LiF (Fm-3m): theory against experiment

Formation energy
- calculated, MACE-MPA-0 (a learned potential that was trained on PBE), at its own relaxed structure and not DFT's: -2.937 eV/atom
- calculated, HSE06+D3: -3.162 eV/atom
- calculated, optB88-vdW: -3.171 eV/atom
- calculated, LDA: -3.18 eV/atom
- calculated, PBE+D3(BJ): -3.043 eV/atom
- calculated, vdW-DF3-opt2: -3.104 eV/atom
- calculated, PBEsol: -2.959 eV/atom
- calculated, vdW-DF2: -3.275 eV/atom
- calculated, r2SCAN: -3.171 eV/atom
- calculated, r2SCAN+D4: -3.194 eV/atom
- calculated, HSE06: -3.064 eV/atom
- calculated, PBE0: -3.074 eV/atom
- calculated, revPBE: -2.833 eV/atom
- calculated, the RPA on formation and cohesion (on PBE's orbitals): -3.13 eV/atom
- experiment: -616.9 kJ/mol, or -3.197 eV/atom (formation enthalpy, 298 K, NIST-JANAF thermochemical tables)

C12
- calculated, HSE06: 49.4 GPa
- calculated, rVV10: 47.8 GPa
- calculated, r2SCAN: 46.9 GPa
- calculated, r2SCAN+rVV10: 46.9 GPa
- calculated, r2SCANh: 47.7 GPa
- calculated, vdW-DF-cx: 39.8 GPa
- calculated, MACE-MPA-0+D3(BJ) (machine-learned potential): 41.06 GPa
- calculated, PBE: 46.13 GPa
- calculated, PBE0: 49.2 GPa
- calculated, PBEsol: 45.49 GPa
- calculated, B3LYP: 51.9 GPa
- calculated, rev-vdW-DF2: 44 GPa
- calculated, LDA: 50.61 GPa
- calculated, r2SCAN0: 49.2 GPa
- experiment: 46 GPa (cubic, single crystal, 298 K)
- experiment: 47.67 GPa (NaCl type, single crystal, 298 K, adiabatic)
- experiment: 47.7 GPa (single crystal, 298 K, adiabatic)

C11
- calculated, rev-vdW-DF2: 123 GPa
- calculated, PBE: 110 GPa
- calculated, RPBE: 87.5 GPa
- calculated, revPBE: 89.4 GPa
- calculated, PET-OMAD-S (machine-learned potential): 143.3 GPa
- calculated, revPBE+D3: 133 GPa
- calculated, PBE0: 124 GPa
- calculated, SCAN: 147.4 GPa
- calculated, r2SCAN: 139 GPa
- calculated, BEEF-vdW: 102 GPa
- calculated, HSE06: 123 GPa
- calculated, LDA: 159.5 GPa
- calculated, PBEsol: 132.5 GPa
- calculated, PBE+D3: 132 GPa
- experiment: 111.2 GPa (single crystal, 300 K, adiabatic)
- experiment: 112 GPa (cubic, single crystal, 298 K)